First-principles data

According to MACE-MPA-0 (machine-learned potential), MAX-phase Ti$_{2}$AlN (+1% [1-100] uniaxial strain) has a lowest optical-branch frequency at the BZ center (negative for an imaginary mode) of 101.1 cm-1.

According to rVV10, At1 Cl3 [Cmc2$_{1}$] has a lowest optical-branch frequency at the BZ center (negative for an imaginary mode) of 39.19 cm-1.

At the PBEsol level, Ga5 N1 P4 [I-4] shows a lowest optical-branch frequency at the BZ center (negative for an imaginary mode) of 113.8 cm-1, a mean clamped-ion dielectric constant of 10.48, an average κ$_{L}$ at 300 K of 67.20 W/m-K, a phonon thermal conductivity perpendicular to the c-axis at 300 K of 67.19 W/m-K, a κ$_{L}$ along the c axis at 300 K of 67.21 W/m-K and a mean κ$_{lat}$ of the monoisotopic crystal at T = 300 K of 71.60 W/m-K.

At the r2SCAN level, Hg1 Na2 Si1 Te4 [I-42m] shows a lowest optical-branch frequency at the BZ center (negative for an imaginary mode) of 25.18 cm-1.

At the PET-OMat-S (machine-learned potential) level, YPt2Zn [P4/mmm] shows a lowest optical-branch frequency at the BZ center (negative for an imaginary mode) of 48.93 cm-1.

At the PET-OMAD-S+D3(BJ) (machine-learned potential) level, KAlS2 [I-42d] shows a lowest optical-branch frequency at the BZ center (negative for an imaginary mode) of 77.46 cm-1.

According to PBEsol, Lu1 Ni2 Si2 [I4/mmm] (+1% [100] uniaxial strain) has a lowest optical-branch frequency at the BZ center (negative for an imaginary mode) of 137.1 cm-1.

According to r2SCAN, α-zinc diphosphide (shear strain of +4.5% between the [001] and [100] directions) has a lowest optical-branch frequency at the BZ center (negative for an imaginary mode) of 59.73 cm-1, a mean clamped-ion dielectric constant of 9.059 and a directionally averaged long-wavelength refractive index of 3.010. Experimentally, unstrained ZnP2 (P41212) has a refractive index of 3.28 (single crystal, at 632.8 nm, in the basal plane, 293 K).

According to PBEsol, Cd2SeTe [I-42d] has a lowest optical-branch frequency at the BZ center (negative for an imaginary mode) of 37.02 cm-1.

According to r2SCAN, Hf3 P4 Sb2 Sr3 [P-1] has a lowest optical-branch frequency at the BZ center (negative for an imaginary mode) of 71.90 cm-1.

At the rVV10 level, As1 S3 Zn1 [C2/m] (+0.5% (001) biaxial strain) shows a lowest optical-branch frequency at the BZ center (negative for an imaginary mode) of 30.94 cm-1.

According to r2SCAN, strontium aluminum niobate [I4/m] (remark: doubtful) has a lowest optical-branch frequency at the BZ center (negative for an imaginary mode) of 58.90 cm-1.

According to r2SCAN, Au2Al2SeS3 [C2] has a lowest optical-branch frequency at the BZ center (negative for an imaginary mode) of 37.73 cm-1.

According to r2SCAN, Pb1 Sn4 Te5 [I4] has a lowest optical-branch frequency at the BZ center (negative for an imaginary mode) of -44.67 cm-1.

According to HSE06, Al10 Ta1 W1 [P312] has a lowest optical-branch frequency at the BZ center (negative for an imaginary mode) of 117.1 cm-1.

At the PET-OMAD-S (machine-learned potential) level, Ge2 Pd2 Y1 [I4/mmm] shows a lowest optical-branch frequency at the BZ center (negative for an imaginary mode) of 73.30 cm-1.